TaWNb₂P₄ (space group Fmm2), constrained to the TaWMo₂P₄ lattice by r²SCAN -> mean density of states in a window of roughly ±0.2 eV centred on E_F 0.281 states/eV per atom
Hf₄CB₃ (space group P4/mmm) by GGA-PBEsol -> formation enthalpy -0.57 eV/atom
CaCP2 (space group R-3m) by PET-MAD-S 1.6 (machine-learned potential) -> average volume per atom 26.8 A^3/atom
B20 PtAl (space group P2₁3) by optB88-vdW -> average volume per atom 14.9 A^3/atom
Ca2AgCd (space group Fm-3m) by HSE -> mean density of states in a window of roughly ±0.2 eV centred on E_F 0.771 states/eV per atom, average Fermi velocity 6.652 10⁵ m/s, Voigt–Reuss–Hill shear modulus 15.57 GPa, VRH-averaged elastic modulus E 40.35 GPa, single-crystal elastic constant C11 47.07 GPa, single-crystal elastic constant C12 25.84 GPa
Zr₆Ti₄AgPd (space group I4/mmm) by GGA-PBEsol -> computed VBM–CBM gap 0.00 eV
LaZr3 (space group P-6m2) by HISS+SOC -> computed VBM–CBM gap 0.00 eV
Ti₄BN₃ (space group Pm3̄m) by r²SCAN -> lowest zone-centre optic mode frequency (negative when imaginary) 271.6 cm-1
W3Se2Te4 (space group P-6m2), -0.8% uniaxial strain along [0001] by rVV10 -> computed VBM–CBM gap 0.39 eV
Ti₂ZnSi (space group P4/mmm) by SevenNet-0 (machine-learned potential) -> Voigt–Reuss–Hill shear modulus 55.12 GPa, VRH-averaged elastic modulus E 144.5 GPa, single-crystal elastic constant C11 190.0 GPa, single-crystal elastic constant C12 95.05 GPa, single-crystal elastic constant C13 83.36 GPa, single-crystal elastic constant C33 243.4 GPa
B₄P₃Sb (space group P3m1), uniaxial [11̄00] strain of +0.5% by HSE -> computed VBM–CBM gap 0.64 eV
Mg₄SeO₃ (space group Pm3̄m) by GGA-PBEsol -> bulk elastic modulus 110 GPa
Cd₄SSe₃ (space group Pmn2₁), at a pressure of 1.5 GPa by PET-OMAD-S (machine-learned potential) (remark: without LO-TO splitting) -> ω_max(Γ) 279 cm-1
Ca₂ZrTiO₆ (space group C2/m) by LDA -> conduction-band effective mass 0.79 m_0
LaInSi₂ (space group P3̄m1) by HSE (remark: without LO-TO splitting) -> ω_max(Γ) 314 cm-1
NbRhGe (space group F4̄3m) by SevenNet-l3i5+D3(BJ) (machine-learned potential) -> average volume per atom 17.4 A^3/atom
MgZn₅Te₆ (space group P3m1) by PET-OMat-S (machine-learned potential) -> bulk elastic modulus 40 GPa
tetragonal lead titanate (space group P4mm), under biaxial strain of -1% in the (110) plane by r²SCAN -> lattice parameter a 3.832 Å, c-axis length 4.441 Å, volumetric mass density 7.716 g/cm³, mean distance to the closest neighbouring atom 1.981 Å, d_min(Pb–first shell) 2.479 Å, longest Pb–neighbour distance in the first coordination sphere 2.812 Å [expt.: unstrained PbTiO3 (macedonite, tetragonal, P4mm): density = 7.82 g/cm³ (natural mineral); unstrained PbTiO3 (tetragonal perovskite, P4mm): a = 3.904, c = 4.15 Å (298 K)]
Li2TeF6 (space group P-31m) by GGA-PBEsol -> bulk elastic modulus 55 GPa
dolomite (CaMgC₂O₆), uniaxial [0001] strain of +0.5% by r²SCAN (remark: without LO-TO splitting) -> ω_max(Γ) 1454 cm-1 [expt.: unstrained CaMgC2O6 (R-3): highest zone-centre phonon = 1441 cm⁻¹ (295 K, Raman)]
ZnGeO3 (space group Amm2) by HSE -> lattice parameter a 3.011 Å, b 5.577 Å, c-axis length 8.565 Å, volumetric mass density 4.294 g/cm³, mean distance to the closest neighbouring atom 1.795 Å
Zn₇Se₅Te₂ (space group R3m) by PET-OMat-S+D3(BJ) (machine-learned potential) -> average volume per atom 24.2 A^3/atom
CdI2-type hafnium disulfide, at a pressure of 3 GPa by rev-vdW-DF2 -> computed direct gap E_g,dir 1.588 eV
Ag₂PbCl₄ (space group C2/m), constrained to the Ag₂PbBr₄ lattice by GGA-PBEsol -> lowest zone-centre optic mode frequency (negative when imaginary) 19.12 cm-1, average electronic part of the relative permittivity 4.019, n_avg (long-wavelength limit, mean over directions) 2.005